DFT results

Task: estimate the r²SCAN result for tetragonal In₅GaS₈ (I4̄, tetragonal) (under uniaxial strain of -1% in the [110] direction).
Answer: cell volume per atom 23 Å^3/atom

Task: estimate the DFT-LDA result for cubic RhRuAl₂ (Fm3̄m, cubic).
Answer: C44 130.6 GPa, isotropic Poisson ratio (VRH) 0.258, speed of sound (longitudinal, polycrystalline) 6.999 km s⁻¹, polycrystalline transverse sound velocity 3.997 km s⁻¹ and Debye temperature from elastic constants 564.5 K

Task: estimate the r²SCAN result for tetragonal RuPb₂ (I4/mcm, tetragonal) (external pressure of 3 GPa).
Answer: cell volume per atom 21 Å^3/atom

Q: What does r²SCAN give for tetragonal KCd₂InTe₄ (I4̄2m, tetragonal)?
A: The reciprocal of the direction-averaged inverse hole effective mass is 0.391 m0 and the maximum zone-centre phonon frequency ω_max of the modelled cell is 171.2 1/cm.

Q: What does GGA-PBEsol give for orthorhombic CaB₂Se₄ (Cccm, orthorhombic)?
A: The static dielectric constant κ is 10.

Task: estimate the r²SCAN+D3(BJ)-ATM result for trigonal SrTlO₆I (P312, trigonal).
Answer: static dielectric constant κ 11

Task: estimate the SG4 result for monoclinic Zr₂P₂O (C2/m, monoclinic) ((100) in-plane biaxial strain of -3%, no out-of-plane cell relaxation).
Answer: density of states within about 0.2 eV of the Fermi energy 0.203 states/eV per atom, total energy per atom referenced to zero strain 28.05 meV per atom and mean biaxial stress (tension positive) -8.588 GPa

Q: What does PET-OMAD-S (machine-learned potential) give for orthorhombic SnPbGe₂ (Pmc2₁, orthorhombic)?
A: The frequency of the lowest Γ-point optical mode (negative values denote imaginary frequencies) is 18.20 1/cm.

Task: estimate the r²SCAN+D3(BJ) result for hexagonal Na₃Sr₃P₂Sb (P6̄2m, hexagonal).
Answer: cell volume per atom 27 Å^3/atom

As measured, unstrained Mg2Si (Fm-3m) has a volume of 21.22 Å³/atom (diffraction).
Q: What does B3LYP give for antifluorite Mg₂Si (ε_biax = -1.5% in the (110) plane)?
A: The cell volume per atom is 21 Å^3/atom.

Task: estimate the r²SCAN+D3(BJ) result for rhombohedral ZrTe₂ (R3̄m, rhombohedral) (external pressure of 4.5 GPa).
Answer: relative change in volume ΔV/V_0 -11.47 %

Q: What does GGA-PBEsol give for tetragonal Cs₄Li₄PoTe₃ (I4mm, tetragonal)?
A: The cell volume per atom is 34 Å^3/atom.

When unstrained ZrO2 (phase not stated) is measured, the electronic permittivity is 4.8 (refractive index squared) and the refractive index is 2.2 (at 633 nm).
Q: What does GGA-PBEsol give for ZrO2 (Pca21) (+2.4% shear strain between [001] and [010])?
A: The frequency of the lowest Γ-point optical mode (negative values denote imaginary frequencies) is 121.8 1/cm, the average electronic part of the relative permittivity is 5.523 and the polarization-averaged long-wavelength refractive index is 2.350.

Q: What does MS-PBEl give for rhombohedral PbZnSe₂ (R3m, rhombohedral) (remark: doubtful: it includes the strain energy of another functional's geometry)?
A: The E_form is -0.5 eV/atom.

Q: What does r²SCAN+SOC give for trigonal Pd₂AgS₃ (P3̄m1, trigonal)?
A: The cell volume per atom is 18 Å^3/atom.

Q: What does GGA-PBEsol give for rhombohedral Sc₂InAl₂N₅ (R3̄m, rhombohedral)?
A: The static dielectric constant κ is 33.